{"formula": "Sr2CdSe2F2", "sg": "No. 115", "xc": "PET-MAD-S 1.6 (machine-learned potential)", "remark": "without LO-TO splitting", "highest optical phonon frequency at Γ [cm-1]": 312}
{"formula": "KLiBe2Bi2", "sg": "P-3m1", "xc": "HSE06 hybrid DFT", "theoretical smallest valence-to-conduction band gap at the same k-point [eV]": 0.973}
{"formula": "Pt2CdZn", "sg": "No. 47", "xc": "HSEsol+SOC", "average volume per atom [Å³ per atom]": 15.2, "experiment": "Pt2CdZn (P4/mmm): volume = 15.22 Å³/atom (diffraction)"}
{"formula": "YAlSbAsO8", "sg": "No. 119", "case": "on the lattice of YScSbAsO8", "xc": "r2SCAN meta-GGA", "remark": "without LO-TO splitting", "highest optical phonon frequency at Γ [cm-1]": 895}
{"formula": "Mg2PtAg", "sg": "No. 225", "xc": "DFT (PBEsol)", "ΔHf [eV atom⁻¹]": -0.55}
{"formula": "alpha-Bi2SeO5", "sg": "No. 39", "case": "+4.5% biaxial strain in the (001) plane", "xc": "M06-HF", "theoretical bandgap [eV]": 10.56}
{"formula": "PbRe2O6", "sg": "No. 162", "xc": "r2SCAN meta-GGA", "average volume per atom [Å³ per atom]": 14.1}
{"formula": "ZrAgAu", "sg": "No. 107", "case": "on the lattice of TiAgAu", "xc": "DFT (PBEsol)", "lowest optical-branch frequency at the BZ center (negative for an imaginary mode) [cm-1]": 149.6}
{"formula": "δ-Sb2Te", "case": "+3% biaxial strain in the (0001) plane", "xc": "DFT-LDA", "density of states within about 0.2 eV of the Fermi energy [states/eV per atom]": 0.057, "strain energy [meV per atom]": 13.78, "average in-plane normal stress (+ tensile, − compressive) [GPa]": 2.317}
{"formula": "Cd2HgS2Se", "sg": "P1", "xc": "rVV10", "mh* (harmonic average over directions) [m_0]": 0.798, "Hill shear modulus [GPa]": 17.31, "Young's modulus (Voigt–Reuss–Hill average) [GPa]": 45.01, "highest Γ-point phonon frequency of the simulation cell [cm-1]": 302.4, "ΔE_mix vs. C2 Hg3S2Se and C2 Cd3S2Se [meV per atom]": 10.73, "νH": 0.300}
{"formula": "V2MoCr", "sg": "F-43m", "xc": "DFT-LDA", "theoretical bandgap [eV]": 0.00}
{"formula": "GaY2BP4", "sg": "No. 6", "xc": "PET-OMat-S (machine-learned potential)", "average volume per atom [Å³ per atom]": 19.5}